Calculations on c-Si (at p = 2 GPa) with PBEsol yield a lattice parameter a of 5.395 Å, a crystallographic density Dx of 2.375 g cm⁻³, a nearest-neighbor distance averaged over all atoms of 2.336 Å, a d_min(Si–first shell) of 2.336 Å, a d_max from Si to its first coordination shell of 2.336 Å and a dilatation ΔV/V of -2.017 %. In experiments on Si (Fd-3m) at ambient pressure, the density is 2.33 g/cm³ (bulk). In experiments on Si (diamond, Fd-3m) at ambient pressure, a = 5.431 Å (298 K).
Calculations on antifluorite Li2Se (Fm-3m) (at 3 GPa) with PBEsol yield a lattice parameter a of 5.795 Å, a crystallographic density Dx of 3.169 g cm⁻³, a nearest-neighbor distance averaged over all atoms of 2.509 Å, a d_min(Li–first shell) of 2.509 Å, a d_max from Li to its first coordination shell of 2.509 Å and a dilatation ΔV/V of -7.062 %. In experiments on Li2Se (cF12, Fm-3m) at ambient pressure, a = 6.01 Å. In experiments on Li2Se (fluorite, Fm-3m) at ambient pressure, the density is 2.83 g/cm³ (X-ray).
With PBEsol, we obtain for wurtzite InN (P6₃mc) (+1% [0001] uniaxial strain) a lattice parameter a of 3.531 Å, a lattice constant c of 5.778 Å, a crystallographic density Dx of 6.857 g cm⁻³, a nearest-neighbor distance averaged over all atoms of 2.161 Å, a d_min(In–first shell) of 2.161 Å and a d_max from In to its first coordination shell of 2.173 Å. In experiments on unstrained InN (P63mc), the density is 6.81 g/cm³ (298 K). In experiments on unstrained InN (wurtzite, P63mc), a = 3.54, c = 5.74 Å.
With PBEsol, we obtain for ω-Ti a lattice parameter a of 4.515 Å, a lattice constant c of 2.799 Å, a crystallographic density Dx of 4.826 g cm⁻³, a nearest-neighbor distance averaged over all atoms of 2.671 Å, a d_min(Ti–first shell) of 2.607 Å and a d_max from Ti to its first coordination shell of 2.959 Å. When it is measured, a = 4.62, c = 2.829 Å (300 K, X-ray diffraction). When Ti (P63/mmc) is measured, the density is 4.5 g/cm³ (298 K).
Calculations on ordered Ga₀.₅Al₀.₅As (P3m1) (+3.6% [0001] uniaxial strain) with PBEsol yield a lattice parameter a of 3.986 Å, a lattice constant c of 6.837 Å, a crystallographic density Dx of 4.351 g cm⁻³, a nearest-neighbor distance averaged over all atoms of 2.469 Å, a d_min(As–first shell) of 2.465 Å and a d_max from As to its first coordination shell of 2.528 Å.
With PBEsol, we obtain for rock-salt BaS (Fm3̄m) (at p = 4 GPa) a lattice parameter a of 6.189 Å, a crystallographic density Dx of 4.747 g cm⁻³, a nearest-neighbor distance averaged over all atoms of 3.094 Å, a d_min(S–first shell) of 3.094 Å, a d_max from S to its first coordination shell of 3.094 Å and a dilatation ΔV/V of -7.039 %. Experiment gives BaS (Fm-3m) at ambient pressure a density of 4.36 g/cm³. Experiment gives BaS (cubic, Fm-3m) at ambient pressure a = 6.363 Å.
Calculations on A-type La₂O₃ (at p = 10 GPa) with PBEsol yield a lattice parameter a of 3.861 Å, a lattice constant c of 5.728 Å, a crystallographic density Dx of 7.316 g cm⁻³, a nearest-neighbor distance averaged over all atoms of 2.377 Å, a d_min(La–first shell) of 2.317 Å and a d_max from La to its first coordination shell of 2.615 Å. In the lab, La2O3 (hexagonal, P-3m1) at ambient pressure shows a = 3.94, c = 6.13 Å and a density of 6.51 g/cm³ (X-ray).
Calculations on PbF₂ (Fm3̄m) (at p = 5 GPa) with PBEsol yield a lattice parameter a of 5.781 Å, a crystallographic density Dx of 8.430 g cm⁻³, a nearest-neighbor distance averaged over all atoms of 2.503 Å, a d_min(F–first shell) of 2.503 Å, a d_max from F to its first coordination shell of 2.503 Å and a dilatation ΔV/V of -5.546 %. When PbF2 (CaF2 type (C1), Fm-3m) at ambient pressure is measured, a = 5.93 Å (phase stable above 200 C). When PbF2 (CaF2 type, Fm-3m) at ambient pressure is measured, the density is 7.66 g/cm³.
With r2SCAN, we obtain for HgF2 (Fm-3m) (-1.6% uniaxial strain along [111]) a lattice parameter a of 5.560 Å, a crystallographic density Dx of 9.222 g cm⁻³, a nearest-neighbor distance averaged over all atoms of 2.375 Å, a d_min(F–first shell) of 2.375 Å, a d_max from F to its first coordination shell of 2.418 Å and an avg. transverse strain εT of 0.764 %. In experiments on unstrained HgF2 (fluorite type, Fm-3m), a = 5.54 Å.
Calculations on ordered Cd₀.₅Zn₀.₅S (P4̄m2) (biaxially strained by +1.2% in the (001) plane) with PBEsol yield a lattice parameter a of 3.975 Å, a lattice constant c of 5.563 Å, a crystallographic density Dx of 4.571 g cm⁻³, a nearest-neighbor distance averaged over all atoms of 2.387 Å, a d_min(Cd–first shell) of 2.512 Å and a d_max from Cd to its first coordination shell of 2.512 Å.
Calculations on rutile RhO₂ with PBEsol yield a lattice parameter a of 4.465 Å, a lattice constant c of 3.079 Å, a crystallographic density Dx of 7.299 g cm⁻³ and a nearest-neighbor distance averaged over all atoms of 1.938 Å. Measurements on RhO2 (P42/mnm) find a = 4.486, c = 3.088 Å (rutile) and a density of 7.2 g/cm³ (tetragonal, 298 K).
With PBEsol, we obtain for Mo (Im-3m) (at 7.5 GPa) a lattice parameter a of 3.101 Å, a crystallographic density Dx of 10.69 g cm⁻³, a nearest-neighbor distance averaged over all atoms of 2.685 Å, a d_min(Mo–first shell) of 2.685 Å, a d_max from Mo to its first coordination shell of 2.685 Å and a dilatation ΔV/V of -2.485 %. In the lab, Mo (Im-3m) at ambient pressure shows a density of 10220 kg/m³ (>99% pure). In the lab, Mo (bcc, Im-3m) at ambient pressure shows a = 3.14 Å (298 K).
Calculations on ScNi (Pm-3m) (at 12 GPa) with PBEsol yield a lattice parameter a of 3.038 Å, a crystallographic density Dx of 6.140 g cm⁻³, a nearest-neighbor distance averaged over all atoms of 2.631 Å, a d_min(Ni–first shell) of 2.631 Å, a d_max from Ni to its first coordination shell of 2.631 Å and a dilatation ΔV/V of -8.083 %. Experimentally, ScNi (Pm-3m) at ambient pressure has a = 3.171 Å (diffraction).
Calculations on wurtzite ZnO (P6₃mc) (biaxially strained by +1.5% in the (0001) plane) with PBEsol yield a lattice parameter a of 3.280 Å, a lattice constant c of 5.133 Å, a crystallographic density Dx of 5.652 g cm⁻³, a nearest-neighbor distance averaged over all atoms of 1.980 Å, a d_min(Zn–first shell) of 1.980 Å and a d_max from Zn to its first coordination shell of 1.987 Å. In the lab, unstrained ZnO (P63mc) shows a = 3.25, c = 5.2 Å and a density of 5.6 g/cm³ (pigment).
Calculations on hcp Sc (P63/mmc) (at 4 GPa) with PBEsol yield a lattice parameter a of 3.212 Å, a lattice constant c of 4.968 Å, a crystallographic density Dx of 3.364 g cm⁻³, a nearest-neighbor distance averaged over all atoms of 3.100 Å, a d_min(Sc–first shell) of 3.100 Å and a d_max from Sc to its first coordination shell of 3.212 Å. Experiment gives Sc (P63/mmc) at ambient pressure a = 3.31, c = 5.27 Å (293 K). Experiment gives Sc (α, P63/mmc) at ambient pressure a density of 3 g/cm³ (300 K).
Calculations on ScCuS2 (P3m1) with r2SCAN yield a lattice parameter a of 3.737 Å, a lattice constant c of 6.005 Å, a crystallographic density Dx of 3.948 g cm⁻³ and a nearest-neighbor distance averaged over all atoms of 2.344 Å. In experiments on ScCuS2 (P3m1), a = 3.729, c = 6.099 Å (trigonal).
With r2SCAN, we obtain for BaHgO₂ (R3̄m) a lattice parameter a of 4.122 Å, a lattice constant c of 19.50 Å, a crystallographic density Dx of 6.420 g cm⁻³, a nearest-neighbor distance averaged over all atoms of 2.161 Å, a d_min(O–first shell) of 1.983 Å and a d_max from O to its first coordination shell of 1.983 Å. Measurements on BaHgO2 (R-3m) find a = 4.099, c = 19.355 Å (powder, diffraction).
Calculations on 3C-SiC (at p = 20 GPa) with PBEsol yield a lattice parameter a of 4.245 Å, a crystallographic density Dx of 3.482 g cm⁻³, a nearest-neighbor distance averaged over all atoms of 1.838 Å, a d_min(C–first shell) of 1.838 Å, a d_max from C to its first coordination shell of 1.838 Å and a dilatation ΔV/V of -7.497 %. Experimentally, SiC (fcc, F-43m) at ambient pressure has a = 4.35 Å. Experimentally, SiC (β, F-43m) at ambient pressure has a density of 3.16 g/cm³.
With r2SCAN, we obtain for CaCN₂ (R3̄m) a lattice parameter a of 3.689 Å, a lattice constant c of 14.83 Å, a crystallographic density Dx of 2.283 g cm⁻³, a nearest-neighbor distance averaged over all atoms of 1.539 Å, a d_min(N–first shell) of 1.230 Å and a d_max from N to its first coordination shell of 1.230 Å. When CaCN2 (R-3m) is measured, a = 3.68, c = 14.88 Å (F5_1 type) and the density is 2.29 g/cm³ (trigonal, 293 K).
Calculations on zinc-blende AlAs (+2.25% [111] uniaxial strain) with PBEsol yield a lattice parameter a of 5.705 Å, a crystallographic density Dx of 3.646 g cm⁻³, a nearest-neighbor distance averaged over all atoms of 2.464 Å, a d_min(Al–first shell) of 2.464 Å, a d_max from Al to its first coordination shell of 2.490 Å and an avg. transverse strain εT of -0.454 %. In experiments on unstrained AlAs (sphalerite, F-43m), a = 5.662 Å (298 K). In experiments on unstrained AlAs (zincblende, F-43m), the density is 3.717 g/cm³ (300 K).
Calculations on LiH (Fm3̄m) (at p = 10 GPa) with PBEsol yield a lattice parameter a of 3.728 Å, a crystallographic density Dx of 1.019 g cm⁻³, a nearest-neighbor distance averaged over all atoms of 1.864 Å, a d_min(H–first shell) of 1.864 Å, a d_max from H to its first coordination shell of 1.864 Å and a dilatation ΔV/V of -17.38 %. Experimentally, LiH (NaCl type, Fm-3m) at ambient pressure has a = 4.08 Å (298 K). Experimentally, LiH (cubic, Fm-3m) at ambient pressure has a density of 0.78 g/cm³ (298 K).
Calculations on TiW₃ (P4/mmm) with PBEsol yield a lattice parameter a of 3.132 Å, a lattice constant c of 6.340 Å, a crystallographic density Dx of 16.01 g cm⁻³ and a nearest-neighbor distance averaged over all atoms of 2.718 Å.
With PBEsol, we obtain for hcp Hf (at p = 6 GPa) a lattice parameter a of 3.102 Å, a lattice constant c of 4.926 Å, a crystallographic density Dx of 14.44 g cm⁻³, a nearest-neighbor distance averaged over all atoms of 3.045 Å, a d_min(Hf–first shell) of 3.045 Å and a d_max from Hf to its first coordination shell of 3.102 Å. As measured, Hf (hcp, P63/mmc) at ambient pressure has a = 3.2, c = 5.06 Å (293 K) and a density of 13.31 g/cm³.
Calculations on RuO2 (P42/mnm) (+3% biaxial strain in the (001) plane) with PBEsol yield a lattice parameter a of 4.600 Å, a lattice constant c of 3.016 Å, a crystallographic density Dx of 6.925 g cm⁻³, a nearest-neighbor distance averaged over all atoms of 1.968 Å, a d_min(Ru–first shell) of 1.968 Å and a d_max from Ru to its first coordination shell of 1.981 Å. Measurements on unstrained RuO2 (tetragonal, P42/mnm) find a = 4.51, c = 3.11 Å and a density of 6970 kg/m³, or 6.97 g/cm³ (298 K).
Calculations on body-centered cubic Na with PBEsol yield a lattice parameter a of 4.171 Å, a crystallographic density Dx of 1.052 g cm⁻³ and a nearest-neighbor distance averaged over all atoms of 3.612 Å. Experiment gives it a = 4.291 Å (bcc) and a density of 0.971 g/cm³ (at STP).
With PBEsol, we obtain for LaPb₃ (Pm3̄m) a lattice parameter a of 4.881 Å, a crystallographic density Dx of 10.86 g cm⁻³, a nearest-neighbor distance averaged over all atoms of 3.451 Å and a mean Pb–neighbor distance (12 nearest neighbors) of 3.451 Å. Experimentally, it has a = 4.905 Å.
With PBEsol, we obtain for CaZn₂P₂ (P3̄m1) (at p = 20 GPa) a lattice parameter a of 3.780 Å, a lattice constant c of 6.239 Å, a crystallographic density Dx of 5.007 g cm⁻³, a nearest-neighbor distance averaged over all atoms of 2.375 Å, a d_min(Ca–first shell) of 2.689 Å and a d_max from Ca to its first coordination shell of 2.689 Å. In experiments on CaZn2P2 (trigonal P-3m1 Zintl phase) at ambient pressure, a = 4.038, c = 6.836 Å (powder X-ray diffraction refinement).
Calculations on AuGa2 (Fm-3m) with PBEsol yield a lattice parameter a of 6.085 Å, a crystallographic density Dx of 9.915 g cm⁻³ and a nearest-neighbor distance averaged over all atoms of 2.635 Å. When AuGa2 (Fm-3m) is measured, a = 6.07 Å (fluorite type (C1)).
With PBEsol, we obtain for galena (PbS) (Fm-3m) a lattice parameter a of 5.902 Å, a crystallographic density Dx of 7.732 g cm⁻³ and a nearest-neighbor distance averaged over all atoms of 2.951 Å. In the lab, it shows a = 5.936 Å (galena) and a density of 7.6 g/cm³ (cubic, 298 K).
Calculations on Al2PSb (P-4m2) with PBEsol yield a lattice parameter a of 4.107 Å, a lattice constant c of 5.824 Å, a crystallographic density Dx of 3.494 g cm⁻³, a nearest-neighbor distance averaged over all atoms of 2.473 Å, a d_min(P–first shell) of 2.425 Å and a d_max from P to its first coordination shell of 2.425 Å.
With PBEsol, we obtain for rutile-type OsO₂ (biaxially strained by +3% in the (001) plane) a lattice parameter a of 4.588 Å, a lattice constant c of 3.109 Å, a crystallographic density Dx of 11.28 g cm⁻³, a nearest-neighbor distance averaged over all atoms of 1.980 Å, a d_min(Os–first shell) of 1.980 Å and a d_max from Os to its first coordination shell of 2.004 Å. In the lab, unstrained OsO2 (rutile, P42/mnm) shows a density of 11.4 g/cm³. In the lab, unstrained OsO2 (tetragonal, P42/mnm) shows a = 4.51, c = 3.19 Å.
With PBEsol, we obtain for Li₂CN₂ (I4/mmm) a lattice parameter a of 3.658 Å, a lattice constant c of 8.694 Å, a crystallographic density Dx of 1.539 g cm⁻³ and a nearest-neighbor distance averaged over all atoms of 1.563 Å. Experimentally, it has a = 3.687, c = 8.668 Å (X-ray diffraction) and a density of 1.51 g/cm³ (tetragonal).